Computed values

tetragonal CuHf₂P₃ (space group P4̄m2, No. 115); PET-OMat-S (machine-learned potential) (remark: without LO-TO splitting); top zone-centre optical mode 305 cm^-1
tetragonal Sr₂FeO₂F₂ (space group I4/mmm, No. 139), -3.6% axial strain in the [110] direction; PBEsol+SOC; net spin moment 0.5 μB per atom
tetragonal MgNiO₂ (space group P4/mmm, No. 123); LDA+SOC; electronic DOS in a window of about ±0.2 eV centered on the Fermi energy 0.442 states/eV per atom; maximum site-projected spin moment 0.000 Bohr magnetons
tetragonal Hf₄TeSe₃ (space group I4mm, No. 107); r²SCAN; computed electronic band gap 0.0 eV
rhombohedral Hg₄CdSeTe₄ (space group R3m, No. 160); r²SCAN (remark: without LO-TO splitting); top zone-centre optical mode 159 cm^-1
rhombohedral SnGeO₃ (space group R3m, No. 160); r²SCAN; ΔH_f -1.4 eV atom⁻¹
Ga2PAs (space group P3m1), -1% biaxial strain in the (0001) plane; PBEsol on HSE06 bands with spin–orbit coupling; μ_n (directional avg., T = 300 K) 337.6 cm² V⁻¹ s⁻¹; mean μ_e in the strained plane at room temperature 289.7 cm² V⁻¹ s⁻¹; out-of-plane component of the electron mobility μ_n under in-plane strain (300 K) 433.3 cm² V⁻¹ s⁻¹; Tr(μ_h)/3 at room temperature 614.3 cm² V⁻¹ s⁻¹; average μ_h in the strain plane at room temperature 808.7 cm² V⁻¹ s⁻¹; μ_p normal to the strained plane at room temperature 225.5 cm² V⁻¹ s⁻¹; vs observed: GaP0.5As0.5 (alloy, F-43m): electron mobility = 250 cm²/(V s) (single crystal, film, 1.5e+17 carriers per cm³, 300 K, epitaxial, n-type, Se, Te or Sn doped)
tetragonal NbVC (space group I4̄2d, No. 122); PET-MAD-S 1.6 (machine-learned potential); ΔH_f -0.5 eV atom⁻¹
monoclinic Ag₂B₂TeS₂Se (space group C2, No. 5), biaxial ε_∥ = +1.2%, (001) plane; GGA-PBEsol; lowest q = 0 optical phonon frequency ν_opt (minus sign if imaginary) 41.79 cm^-1; mean high-frequency relative permittivity 9.941; long-wavelength index of refraction (isotropic average) 3.153
AgCNS (space group C2/c), at 8 GPa; HSE; computed smallest valence-to-conduction band gap at the same k-point 3.171 eV
BiSeCl (space group P21/m); LDA (VWN); computed electronic band gap 0.8 eV
monoclinic Nb₂CoPd₃ (space group C2, No. 5); GGA-PBEsol; ΔH_f -0.3 eV atom⁻¹
cubic KBaSb (space group F4̄3m, No. 216); GGA-PBEsol (remark: doubtful); hole eff. mass (directional harmonic avg.) 1.044 mₑ
tetragonal HfTi₂In (space group P4/mmm, No. 123); PET-MAD-S 1.6 (machine-learned potential); ΔH_f -0.2 eV atom⁻¹
trigonal zinc silicon nitride (space group P3m1, No. 156), at 6 GPa; r²SCAN; relative change in volume ΔV/V_0 -2.930 %
tetragonal Zr₃BC₃ (space group P4/mmm, No. 123); HISS; electronic DOS in a window of about ±0.2 eV centered on the Fermi energy 0.150 states/eV per atom; isotropic shear modulus μ (Hill approximation) 155.3 GPa; Hill-averaged Young's modulus 378.3 GPa; elastic stiffness coefficient c11 438.9 GPa; elastic stiffness coefficient c12 134.9 GPa; elastic stiffness coefficient c13 77.06 GPa
CsK4CuO2Se (space group P4/mmm); LDA+U; average electron effective mass 0.52 mₑ
tetragonal PbHg₄Se₄Te (space group I4̄m2, No. 119); DFT-LDA; ΔH_f -0.2 eV atom⁻¹
cubic strontium hexafluorozirconate (space group Fm3̄m, No. 225); DFT-LDA; polycrystalline Poisson's ratio ν (Hill average) 0.352
orthorhombic aluminium thiophosphate (space group P222, No. 16); r2SCAN+D3(BJ); volume 25 Å³ per atom; vs observed: volume = 23.99 Å³/atom (diffraction)
HfSn4S10 (space group C2/m); r2SCAN+rVV10; ΔH_f -0.8 eV atom⁻¹
tetragonal Ir₂GaAl (space group P4/mmm, No. 123); DFT-LDA; lowest q = 0 optical phonon frequency ν_opt (minus sign if imaginary) 91.99 cm^-1
trigonal Ta₂TiWC₂ (space group P3m1, No. 156); r²SCAN; ΔH_f -0.6 eV atom⁻¹
BSi2As (space group I-42d); r2SCAN0; volume 16 Å³ per atom